crystal	symmetry	lab value	method	remark	calculated smallest direct band-gap energy E_g,dir [eV]
Bi2SeS2	C2/m	-	r2SCAN+D4	-	1.41
Fe8SnSe18	Pnnm	-	hybrid DFT (HSE06)	-	0.54
Mg3AsP	P3m1	-	hybrid DFT (HSE06)	-	2.20
Rb2NaPO4	P2_13	-	hybrid DFT (HSE06)	-	5.74
TmVO4	I4_1/amd	band gap = 3.7 eV (optical measurement)	hybrid DFT (HSE06)	4f levels left out	4.47
LiCa3CoO6	R-3c	-	DFT (r2SCAN)	-	0.24
Ag15HgMoO4(AsO4)(SO4)2Te4	P1	-	DFT (r2SCAN)	-	0.68
In2Al3P5	Cmc21	-	hybrid DFT (HSE06)	-	2.57